Task: estimate the DFT-r2SCAN result for monoclinic Li₅Mo₇N₁₂ (space group Pm).
Answer: V/N 9.3 Å³ per atom

Q: What does DFT-r2SCAN give for orthorhombic SrTaOF₅ (space group Pmmn)?
A: The V/N is 13.3 Å³ per atom.

Task: estimate the HSEsol result for triclinic Mg₁₁GeTe₈Se₄ (space group P1).
Answer: V/N 30.7 Å³ per atom

Q: What does DFT-r2SCAN give for monoclinic Hg₄Zr₁₁N₁₀ (space group C2/m)?
A: The V/N is 14.2 Å³ per atom.

Q: What does DFT-r2SCAN give for orthorhombic magnesium bismuthate (space group Pbcn)?
A: The V/N is 12.5 Å³ per atom.

Task: estimate the r2SCAN+rVV10 result for rhombohedral Al₄Cr₃Te₁₀ (space group R3m).
Answer: V/N 29.1 Å³ per atom

Q: What does DFT-HSE06 give for Sr12Ga14O33 (space group I-4)?
A: The V/N is 17.0 Å³ per atom.

Task: estimate the r2SCAN+rVV10 result for cubic MgCdIn₄Se₄S₄ (space group F4̄3m).
Answer: V/N 24.3 Å³ per atom

Q: What does DFT-r2SCAN give for triclinic Zr₇Sn₁₅TaMoO₄₈ (space group P1)?
A: The V/N is 12.2 Å³ per atom.

Task: estimate the r2SCAN+rVV10 result for monoclinic NaAlP₂S₆ (space group C2).
Answer: V/N 20.7 Å³ per atom

Experimentally, TlGe3TaO9 (P-6c2) has a volume of 15.50 Å³/atom (diffraction).
Task: estimate the DFT-r2SCAN result for hexagonal TlGe₃TaO₉ (space group P6̄c2).
Answer: V/N 15.7 Å³ per atom

Q: What does DFT-r2SCAN give for orthorhombic YHfNi₂ (space group Amm2)?
A: The V/N is 17.8 Å³ per atom.

Task: estimate the r2SCAN+rVV10 result for triclinic Na₃ScCl₆ (space group P1).
Answer: V/N 24.5 Å³ per atom

Q: What does DFT-r2SCAN give for monoclinic KCuHfTeSe₂ (space group C2/m)?
A: The V/N is 26.6 Å³ per atom.

Task: estimate the DFT-r2SCAN result for cubic CoRuGa₂ (space group Fm3̄m).
Answer: V/N 12.7 Å³ per atom

Q: What does DFT-r2SCAN give for MnFeCo2Si6 (space group Immm)?
A: The V/N is 11.7 Å³ per atom.

Q: What does DFT-r2SCAN give for monoclinic VAl₄ (space group P2₁/m)?
A: The V/N is 14.8 Å³ per atom.

Q: What does DFT-r2SCAN give for orthorhombic Li₂Ba₂CdTe₂SeF₂ (space group Imm2)?
A: The V/N is 25.6 Å³ per atom.

Task: estimate the DFT-r2SCAN result for orthorhombic LiMgCd₃InO₆ (space group Fdd2).
Answer: V/N 11.7 Å³ per atom

Q: What does DFT-r2SCAN give for tetragonal Mn₃FeCo₄ (space group P4/mmm)?
A: The V/N is 11.5 Å³ per atom.

Task: estimate the DFT-r2SCAN result for Lu7Pt16Cu8Si (space group P4/mmm).
Answer: V/N 15.8 Å³ per atom

Q: What does DFT-r2SCAN give for Th2CoSi3 (space group Fmmm)?
A: The V/N is 19.8 Å³ per atom.

Q: What does r2SCAN+U give for orthorhombic lithium bismuthate (space group Pnna)?
A: The V/N is 12.2 Å³ per atom.

Task: estimate the DFT-r2SCAN result for rhombohedral Ca₆Zr₇Tc(BO₃)₁₄ (space group R3̄).
Answer: V/N 11.2 Å³ per atom

Task: estimate the r2SCAN+rVV10 result for trigonal KAuIn₂SeS₃ (space group P3m1).
Answer: V/N 24.3 Å³ per atom

Task: estimate the DFT-HSE06 result for cubic La₂MgS₄ (space group Fd3̄m).
Answer: V/N 28.1 Å³ per atom

Q: What does DFT-r2SCAN give for orthorhombic MgNiGeO₄ (space group Imma)?
A: The V/N is 10.0 Å³ per atom.

Task: estimate the DFT-r2SCAN result for monoclinic Tl₄In₂Cr₃Hf₃Se₁₆ (space group P2).
Answer: V/N 28.0 Å³ per atom

Task: estimate the DFT-r2SCAN result for orthorhombic HfMo₂N₄ (space group Pnnm).
Answer: V/N 11.2 Å³ per atom

Task: estimate the r2SCAN+rVV10 result for orthorhombic Na₃SbO (space group Pnnm).
Answer: V/N 23.5 Å³ per atom

Q: What does DFT-r2SCAN give for monoclinic Hf₁₉C₁₂Te₅ (space group P2/m)?
A: The V/N is 15.9 Å³ per atom.

Task: estimate the rev-vdW-DF2 result for Ba4Te3 (space group R-3m).
Answer: V/N 47.7 Å³ per atom